Calculated properties

PBEsol+D3(BJ) gives Hg substituting for B in zinc-blende BP [F-43m] (1 in 27) (remark: doubtful) a total spin magnetic moment of the cell of 0.000 μ_B and a max. atomic spin moment m_s of 0.000 μ_B.

DFT (PBEsol) predicts that HfCo₂ [Fd3̄m, No. 227] has a density of states N(E) averaged over approximately E_F ± 0.4 eV of 1.223 states/eV per atom and a max. atomic spin moment m_s of 0.651 μ_B.

DFT (PBEsol) predicts that the (100) surface of PrAu2Al2 [P4/nmm] (4.4 Å film) has a magnetic moment per atom of 0.52 μB per atom.

optB88-vdW gives the (100) α-niobium subcarbide surface [Pnma, No. 62] (5.4 Å film) a WF of 3.55 eV.

DFT (PBEsol) gives the (100) surface of HfO2 [Pca21] (10.5 Å film) a theoretical lowest direct band-gap energy E_dir of 4.096 eV. Experimentally, bulk HfO2 (monoclinic, P21/c) has a smallest direct gap of 5.61 eV (powder, 300 K, diffuse reflectance).

PBEsol+D3 gives ordered In₀.₅Ga₀.₅As₀.₅Sb₀.₅ [R3m, No. 160] a density of states N(E) averaged over approximately E_F ± 0.2 eV of 0.115 states/eV per atom.

WC predicts that the (112̄0) Cd₂ZnSeTe₂ surface [P3m1, No. 156] (6.6 Å film) has an IP of 5.30 eV.

PBE+D3(BJ) predicts that a 2D form of ordered AlSe₀.₅S₀.₅ [P6₃mc, No. 186] (1 layer) (remark: doubtful) has a CBM effective mass of 0.55 m₀.

PBE+D3(BJ) gives a 2D form of SnSSe [P6₃mc, No. 186] (4 layers) (remark: doubtful) an IP of 6.36 eV.

HSE06@PBE gives 3C-silicon carbide a theoretical band gap of 2.26 eV. Experiment gives SiC (F-43m) a band gap of 2.3 eV (β (cubic, 3C)).

DFT (r2SCAN) gives a (100)-oriented surface of sodium bismuth sulfide (NaBiS₂) [Fdd2, No. 43] (9.9 Å film) an electron affinity of 3.81 eV.

PET-MAD-S 1.6 (machine-learned potential) predicts that Hf₂ZrSnSe₈ [P1, No. 1] (remark: doubtful: the cell and its end members may not have kept one structure) has a mixing enthalpy with respect to Pc HfZrSe₄ and Pc HfSnSe₄ of 5.779 meV per atom.

PBE0@PBE gives SnPtS₄ [C2/m, No. 12] a theoretical band gap of 1.99 eV.

PET-OMAD-S+D3(BJ) (machine-learned potential) predicts that a 2D form of ordered WSe₁.₇₅S₀.₂₅ [R3m, No. 160] (2 layers) has a cleavage energy E_cl of 0.94 J/m².

PBE+D3(BJ) predicts that the (110) surface of zinc-blende CdTe [F-43m] (7.0 Å film) has an electron affinity of 3.81 eV. In experiments on CdTe (cubic, F-43m), the electron affinity is 4.28 eV.

DFT (PBEsol) gives a neutral native F interstitial (Fᵢ) in rutile magnesium fluoride [P4₂/mnm, No. 136] (24-atom cell) a max. displacement of host atoms of 0.906 Å.

DFT (LDA) gives Au₂ZnSiO₄ [P3̄m1, No. 164] (remark: doubtful) a density of states N(E) averaged over approximately E_F ± 0.4 eV of 0.542 states/eV per atom.

MACE-MPA-0+D3(BJ) (machine-learned potential) gives ZnBi₂O₆ [Pmn2₁, No. 31] a formation enthalpy of -1.06 eV/atom.

DFT (PBEsol) predicts that Ga2Te2Se [Cc] has a theoretical band gap of 0.94 eV. In the lab, Ga2Te2Se (defect zincblende, vacancies without long-range order, F-43m) shows a band gap of 1.27 eV (optical transmission and reflectance).

hybrid DFT (HSE06) predicts that the (010) TaVO₅ surface [P2₁/m, No. 11] (5.6 Å film) has an IP of 7.94 eV.

DFT (LDA) gives the (112̄0) RuIrCo surface [P3m1, No. 156] (5.3 Å film) a magnetic moment per atom of 0.44 μB per atom.

DFT (PBEsol) predicts that a S-for-N substitution (S_N) (site 3 of 4) in Ga₂AlN₃ [R3, No. 146] (8.33% S) has a theoretical largest E_g near the Fermi energy of 2.024 eV and a theoretical ε(lowest unoccupied) − ε(highest occupied) of 0.000 eV. In experiments on Ga2AlN3 (alloy, P63mc), the band gap is 4.09 eV (film, photoluminescence peak).

HSE06@PBE gives the (110) chalcopyrite LISe surface (4.2 Å film) an IP of 6.52 eV.

HSEsol gives a 2D form of ordered Sb₂Se₀.₅Te₂.₅ [C2/m, No. 12] (1 layer) a theoretical band gap of 0.87 eV.

DFT (LDA) predicts that a sheet of VCr2Se2Te4 [C2/m] (1 layer) has a magnetic moment per atom of 0.00 μB per atom.

DFT (PBEsol) gives the (110) MgLu₂Ga surface [Fm3̄m, No. 225] (7.5 Å film) a surface energy γ of 1.11 J/m².

DFT (PBEsol) gives the (100) TiMoN surface [Imma, No. 74] (8.3 Å film) a surface energy γ of 2.22 J/m².

DFT (r2SCAN) gives a Ge-for-Ni substitution (Ge_Ni) in 3R-silver nickelate (14.3% Ge) a density of states N(E) averaged over approximately E_F ± 0.4 eV of 0.352 states/eV per atom, a spin polarisation near the Fermi level of 98.62 %, a total spin magnetic moment of the cell of 7 μ_B and a max. atomic spin moment m_s of 1.102 μ_B.

DFT (r2SCAN) gives Ba incorporated on the Th sublattice in CaBe2Ge2-type ThNi2P2 (x_Ba = 12.5%) an a of 4.116 Å, a unit-cell parameter c of 9.026 Å, an average bond length at the dopant site (18 nearest neighbors) of 3.174 Å and an atomic volume change ΔΩ/Ω_0 of 1.206 %.

DFT (LDA) gives CsCl-type LiAg a density of states N(E) averaged over approximately E_F ± 0.2 eV of 0.291 states/eV per atom and a Fermi velocity averaged over the Fermi surface of 8.813 10⁵ m/s.

PBE+D3 gives a Se-for-I substitution (Se_I) in Ba₂OI₂ [Ibam, No. 72] (12.5% Se) a total spin magnetic moment of the cell of 1 μ_B and a max. atomic spin moment m_s of 0.734 μ_B.

PBE+D2 predicts that MgSn₃O₄ [Pmm2, No. 25] (remark: doubtful: it includes the strain energy of another functional's geometry) has a formation enthalpy of -1.58 eV/atom.